ordered Si0.5Ge0.5 (space group Cm, #8) by HSE06 => calculated band gap 1.1 eV [observed: Si0.5Ge0.5 (alloy, amorphous): optical gap 1.45 eV (film, hydrogenated a-Si,Ge:H, about 50 at.% Ge, glow discharge, Tauc plot)]
ordered Mg0.5Zn2.5P2 (space group P-42m, #111), constrained to the MgZn5As4 lattice by PBE => calculated band gap 0.0 eV
SrY2CoO5 (space group Immm, #71), biaxially strained by -2.4% in the (001) plane by PBEsol => calculated band gap 0.0 eV
B2 RuAl, [110] axis strained uniaxially by +2.4% by PBEsol => calculated band gap 0.0 eV [observed: unstrained RuAl (Pm-3m): band gap 0 eV (metallic, no gap)]
PbSnBr6 (space group P312, #149) by GW (G0W0 from PBE) => calculated band gap 3.2 eV
MoSeTe (space group P-3m1, #164), +3% biaxial strain parallel to (0001), zero out-of-plane strain by GW (G0W0 from PBE) (remark: doubtful) => calculated band gap 0.7 eV
ordered Hg0.5Zn0.5Te (space group P-4m2, #115) by WC => calculated band gap 0.0 eV
AuAl (space group P4/mmm), on the lattice of AuIn by r2SCAN => calculated band gap 0.0 eV [observed: unstrained AuAl (phase not stated): band gap 0 eV (metallic, no gap)]
CoAl3 (space group Pm-3m, #221), [111] axis strained uniaxially by -2.4% by WC => calculated band gap 0.0 eV
ordered Cs0.6K0.4Cl (space group P4/mmm, #123), constrained to the Cs3Rb2Cl5 lattice by HSE06@PBE => calculated band gap 6.0 eV
Bi2Se3 (space group Pnma) by PBE+D3 => calculated band gap 0.9 eV [observed: Bi2Se3 (rhombohedral tetradymite, R-3m): band gap 0.22 eV (10 K, luminescence)]
Na2FI (space group R-3m, #166) by HSE06@PBE => calculated band gap 2.7 eV
MoP (space group P-6m2, #187), +2% biaxial strain parallel to (0001), zero out-of-plane strain by PBE => calculated band gap 0.0 eV [observed: unstrained MoP (P-6m2): band gap 0 eV (a metal, no gap)]
spinel Zr3N4 by HSE06@PBE => calculated band gap 1.8 eV [observed: Zr3N4 (phase not stated): band gap 2.2 eV (approximate value)]
YSc2N3 (space group P-3m1, #164), biaxially strained by +0.5% in the (0001) plane by PBE => calculated band gap 0.0 eV
MnPSe3, nanosheet, constrained to the MnPS3 lattice by PBE => calculated band gap 0.0 eV